Computed values

| formula | space group | method | result | experiment |
|---|---|---|---|---|
| Mn₅Ba₅O₁₄ | Ama2, no. 40 | HSE06 | theoretical smallest valence-to-conduction band separation at the same k-point 2.91 eV | - |
| CrAl₂F₉ | P3̄m1, no. 164 | HSE06 | theoretical smallest valence-to-conduction band separation at the same k-point 5.77 eV | - |
| CsAsOF4 | P21/c | HSE06 | theoretical smallest valence-to-conduction band separation at the same k-point 6.45 eV; theoretical Eg (with SOC) 6.42 eV | - |
| Zn₂SrSb₂ | P3̄m1, no. 164 | HSE06 | theoretical smallest valence-to-conduction band separation at the same k-point 0.38 eV; theoretical Eg (with SOC) 0.12 eV; theoretical Eg^dir (with SOC) 0.13 eV | band gap = 0.27 eV (polycrystal, thermal gap from the Seebeck maximum) |
| Cr₂BiNaO₈ | I4̄m2, no. 119 | HSE06 | theoretical smallest valence-to-conduction band separation at the same k-point 3.72 eV; theoretical Eg (with SOC) 3.39 eV; theoretical Eg^dir (with SOC) 3.58 eV | - |
| AlBiAg₂Se₄ | Pmn2₁, no. 31 | HSE06 | theoretical smallest valence-to-conduction band separation at the same k-point 1.84 eV; theoretical Eg (with SOC) 1.21 eV; theoretical Eg^dir (with SOC) 1.38 eV | - |
| ScKCl₄ | Pbcn, no. 60 | HSE06 | theoretical smallest valence-to-conduction band separation at the same k-point 5.56 eV; theoretical Eg (with SOC) 5.54 eV | - |
| RbAgBiF5 | C2/c | r2SCAN | theoretical smallest valence-to-conduction band separation at the same k-point 3.52 eV; theoretical Eg (with SOC) 3.01 eV | - |